Simulation summary

[PET-OMat-S (machine-learned potential)] In2O (indium suboxide) [Pn-3m, No. 224], at 2 GPa: volume = 21.9 Å^3/atom
[DFT-PBE] ZnCdMg6O8 [C2/m, No. 12], +2.25% uniaxial strain along [100], other dimensions held: CBM effective mass = 0.32 m₀
[WC] TaCr3CN3 [P3m1, No. 156], -1.6% uniaxial strain along [0001]: density of states N(E) averaged over approximately E_F ± 0.2 eV = 0.421 states/eV per atom
[DFT-PBEsol] VFeLa2O6 [P4/mmm, No. 123]: calculated density = 7.111 g/cm³, average nearest-neighbor distance = 2.058 angstrom, unit-cell edge length a = 3.802 angstrom, c-axis lattice parameter = 7.762 angstrom, average distance from the Fe site to its 6 nearest neighbors = 1.916 angstrom
[DFT-PBEsol] InBSb2 [P3m1, No. 156]: unit-cell edge length a = 4.046 angstrom, c-axis lattice parameter = 7.142 angstrom, calculated density = 6.053 g/cm³, average nearest-neighbor distance = 2.429 angstrom, distance from indium to the closest atom in its first coordination shell = 2.723 angstrom, largest In–ligand distance in the first coordination shell = 2.799 angstrom
[DFT-PBE] WCo3 [P63/mmc], on the lattice of WRu3: magnetization M = 0.35 Bohr magnetons per atom
[DFT-PBEsol] SnSi5Ge6 [Cm, No. 8]: E_f = 0.05 eV atom⁻¹
[GFN1-xTB (tight binding)] ordered Zr0.25Ti0.75O2 [C222, No. 21], +1.5% uniaxial strain along [001]: volume = 10.9 Å^3/atom
[DFT-PBE] Re2AuCuO8 [I-4, No. 82] (remark: doubtful): direction-averaged hole mass m_h (harmonic mean) = 2.763 m₀
[PBE+D3(BJ)] Al4TeSe2S [P3m1]: volume = 25.1 Å^3/atom
[SevenNet-l3i5 (machine-learned potential)] B20 iron monosilicide, +2% biaxial strain in the (111) plane: energy relative to the unstrained structure = 8.502 meV atom⁻¹, mean in-plane stress (negative in compression) = 5.982 GPa
[DFT-r2SCAN] WSeTe, isolated sheet: calculated energy band gap = 1.42 eV
[DFT-r2SCAN] ordered AlTe0.5S0.5 [Fmmm, No. 69]: unit-cell edge length a = 6.260 angstrom, b-axis lattice constant = 11.21 angstrom, c-axis lattice parameter = 11.74 angstrom, calculated density = 3.447 g/cm³, average nearest-neighbor distance = 2.566 angstrom
[DFT-r2SCAN] LaTe2I2, sheet, on the lattice of HfTe2I2: average nearest-neighbor distance = 2.913 angstrom, thickness t measured between outermost atomic centres = 4.702 angstrom, average distance from the La site to its 8 nearest neighbors = 3.242 angstrom
[DFT-PBEsol] α-VSO5, spins ferromagnetic: volume = 11.4 Å^3/atom [experiment: VSO5 (P4/n): volume 11.48 Å³/atom (diffraction)]
[DFT (LDA)] ordered Cd0.5Zn0.5Te [R3m, No. 160]: calculated minimum direct band gap = 0.422 eV